At the r2SCAN shifted to the HSE06 gap level, Zr2Ni2InBi (space group #122) shows a calculated absorption threshold measured from the band-gap energy of 0.24 eV, a threshold energy for direct absorption of 10 per micrometer of 1.26 eV, an optical absorption coefficient for vertical transitions at a wavelength of 589 nm of 47 per μm and an ideal PCE at 0.5 μm absorber thickness (direct transitions only) of 12.6 %. At the r2SCAN meta-GGA level, Sc5NbRu6 (space group #71) shows a real dielectric function ε1(633 nm) of 7.6 and an imaginary part of the dielectric function at 633 nm of 19. At the r2SCAN+rVV10 level, Cs4AgAuAs2 (space group #12) shows an electric field gradient (EFG) Vzz at cesium nuclei of -6.93 ×10²¹ V/m², a Cs quadrupolar asymmetry parameter ηQ of 0.20, a magnitude of CQ(Cs) of 0.574 MHz, a frequency of the uppermost Cs NQR line of 0.123 MHz, an electric field gradient (EFG) Vzz at silver nuclei of -22.6 ×10²¹ V/m² and an Ag quadrupolar asymmetry parameter ηQ of 0.05. According to r2SCAN meta-GGA, Sc5Pd4Pt (space group #123) has a calculated electronic band gap of 0.00 eV. According to r2SCAN+rVV10, La8Sb3As3 (space group C2) has a volume scaling exponent of the magnetic moment of 13.0 and an incompressibility K of 58.9 GPa. According to r2SCAN meta-GGA, Sr3Zn2Si4 (space group #12) has a volume-specific absorption cross-section σ_abs/V of a small sphere in H₂O (400–700 nm) of 12 μm²/μm³ and a volume-specific absorption cross-section σ_abs/V of a small sphere in H₂O (700–1350 nm) of 6.9 μm²/μm³. According to HSE06 hybrid DFT, Ra2OsO5(OH) (space group #8) has a calculated minimum direct band gap of 1.45 eV. According to r2SCAN meta-GGA, MgPd5Au2 (space group I4/mmm) has a bare plasma frequency ωpl of 5.66 eV, a Fermi velocity vF (rms) of 5.62 ×10⁵ m/s, an electrical resistivity times electron MFP of 10.3 ×10⁻¹⁶ Ω m², a lowest plasma frequency ωp of 5.14 eV, a largest principal plasma frequency of 5.90 eV and a product of resistivity and electron mean free path along the most favourable axis of 9.12 ×10⁻¹⁶ Ω m². According to r2SCAN meta-GGA, AlF3 (space group Pm-3m) has a pressure coefficient of the band gap dE_g/dP of 53.8 meV/GPa, a calculated band-gap deformation potential dE_g/d ln V of -7.33 eV, a calculated volume deformation potential of the minimum direct band gap of -8.25 eV and an incompressibility K of 136 GPa. Experimentally, AlF3 (R-3c) has a bulk modulus of 53.06 GPa (powder, 295 K, diamond-anvil X-ray diffraction). According to r2SCAN meta-GGA, Sc5Se5S2 (space group C2/m) has an interband imaginary permittivity ε″ at 3 eV of 10 and an interband imaginary permittivity ε″ at 5 eV of 8.9. At the r2SCAN+rVV10 level, La3Sb2Se (space group Immm) shows an average La Bader charge of 1.59 e, an average Sb Bader charge of -1.66 e and an average Se Bader charge of -1.43 e. At the r2SCAN meta-GGA level, La2Ni4AgP3 (space group #115) shows a L* of 73, a color coordinate a* of 0.00, a CIE 1976 b* coordinate of 0.00 and a C* of 0.00.